- Ni2In-type strontium dihydride, positive charge carriers (holes): HSE06+SOC Seebeck coefficient (1e+18 cm⁻³ doping, 600 K) 500 μV K⁻¹, Seebeck coefficient (1e+19 cm⁻³ doping, 600 K) 304 μV K⁻¹, Seebeck coefficient (1e+20 cm⁻³ doping, 600 K) 124 μV K⁻¹
- Li3VO4 in Pmn21: DFT (r2SCAN) (remark: signs depend on the cell's orientation) second-order NLO tensor element d33 -2.17 pm/V, second-order NLO tensor element d31 1.61 pm/V, second-order NLO tensor element d32 1.46 pm/V
- orthorhombic Ba4In2O7 (barium indium oxide) in No. 63: r2SCAN+rVV10 (remark: has imaginary modes) lowest phonon frequency ω_min (imaginary shown as negative) -51 cm⁻¹, phonon cutoff frequency 686 cm⁻¹
- tetragonal Ba4BiAsO in No. 107: r2SCAN+SOC (remark: The undoped crystal's own electrons and holes change the coefficient by 10 μV/K or more up to 10¹⁸ per cm³ at 600 K and up to 10¹⁹ at 900 K, and the second set's often at heavier doping and lower temperature too. Those values hang on the gap, and on giving electrons and holes the same relaxation time. r2SCAN usually makes a gap too narrow. HSE06 gives these bands a gap of 0.70 eV) electrical conductivity per relaxation time σ/τ of the undoped material at 300 K 3.1e-05 ×10¹⁸ per Ω m s, electrical conductivity per relaxation time σ/τ of the undoped material at 600 K 0.015 ×10¹⁸ per Ω m s, electrical conductivity per relaxation time σ/τ of the undoped material at 900 K 0.15 ×10¹⁸ per Ω m s
- triclinic BaAl2SiS6 in No. 1, temp. 300 K: DFT (r2SCAN) median mean free path of heat-carrying phonons 11 nm, median heat-carrier speed 2.0 km s⁻¹, median relaxation time τ of the heat carriers 5.2 ps
- tetragonal Hf2Ga intermetallic in No. 140: DFT (r2SCAN) plasma frequency 4.2 eV, Fermi-surface rms of the electron group velocity 0.38 ×10⁶ m/s, ω_log 13 meV, Allen–Dynes root-mean-square phonon frequency ω_2 14 meV, λ⟨(ħω)²⟩ 120 meV², phonon energy ħω where cumulative λ(ω) reaches λ/2 12 meV
- Pt2Si in I4/mmm: DFT (r2SCAN) a-axis resistivity at 300 K 4.7 μΩ·cm, resistivity ρ_c at T = 300 K 3.5 μΩ·cm; vs lab value: Pt2Si (I4/mmm): resistivity = 35.2 μΩ cm (film, 295 K, four-point probe)
- tetragonal MgCdS2 (magnesium cadmium sulfide) in No. 122: DFT (r2SCAN) C11 73.8 GPa, C12 53.3 GPa, C13 53.3 GPa, C33 74.5 GPa, C44 28.4 GPa, C66 28.5 GPa